First-principles data

Compound & Space group & Case & Method & Remark & Result & experiment \\
\hline
monoclinic ZrSnPtS4Se2 & No. 8 & - & r2SCAN+rVV10 & doubtful & hole mass (harmonic mean over directions) 0.468 m_e & - \\
rhombohedral Ga4AlAsP4 & No. 160 & - & r²SCAN & - & volume 20.8 Å³ per atom & - \\
Pt3Ag5 & R-3m & - & LAK & - & volume 17.7 Å³ per atom & - \\
rhombohedral LiHgSeI & No. 160 & - & evGW0@r2SCAN & - & calculated smallest direct gap 0.955 eV & - \\
monoclinic lithium barium strontium phosphide Li4BaSr3P4 & No. 12 & - & DFT-LDA & - & volume 21.7 Å³ per atom & - \\
CaLa2O4 & Fd-3m & - & GGA-PBEsol & - & formation energy -3.19 eV per atom & - \\
rhombohedral In4GaP2As3 & No. 160 & - & GGA-PBEsol & - & shear modulus (Hill average) 30.75 GPa; Young's modulus (Hill average) 79.09 GPa; elastic constant C11 107.8 GPa; elastic constant C12 40.95 GPa; elastic constant C13 34.70 GPa; elastic constant C33 118.4 GPa & - \\
tetragonal TaWGeSi3 & No. 99 & +1.6% biaxial strain in the (100) plane, other dimensions held & PET-MAD-S 1.6 (machine-learned potential) & - & lowest optical phonon at the zone centre (negative if imaginary) 123.4 cm⁻¹ & - \\
tetragonal MoSbBi & No. 139 & +1.5% biaxial strain in the (001) plane & HISS & doubtful & density of states within about 0.2 eV of the Fermi level 0.432 states/eV per atom & - \\
Sn7S2Se2Te3 & C2/m & - & r²SCAN & without LO-TO splitting & highest zone-center phonon frequency 177 cm⁻¹ & - \\
tetragonal indium bismuth antimonide In2BiSb & No. 115 & - & r²SCAN & - & volume 36.9 Å³ per atom & - \\
rhombohedral strontium ruthenium lead oxide SrRuPb2O6 & No. 148 & - & SevenNet-l3i5 (machine-learned potential) & - & lowest optical phonon at the zone centre (negative if imaginary) 67.95 cm⁻¹ & - \\
WZ indium arsenide & - & +2% uniaxial strain along [11-20], other dimensions held & DFT-LDA & without LO-TO splitting & highest zone-center phonon frequency 214 cm⁻¹ & InAs (P63mc): highest zone-centre phonon = 217.2 cm⁻¹ (nanostructure, 78 K, Raman scattering) \\
trigonal B4P3Sb & No. 156 & +1% uniaxial strain along [1-100] & PET-OMat-S (machine-learned potential) & - & energy relative to the unstrained cell 1.114 meV/atom; uniaxial stress, positive in tension 2.713 GPa & - \\
orthorhombic CuAg2 intermetallic & No. 69 & - & MACE-MPA-0 (machine-learned potential) & doubtful: the cells may differ in a second way, such as a distortion that only some of them made, so their differences needn't come from the stated change & highest zone-centre vibration of the computed cell 169.1 cm⁻¹ & - \\
GaAl6As5P2 & R3m & - & GGA-PBEsol & - & mean electron effective mass 0.32 electron masses & - \\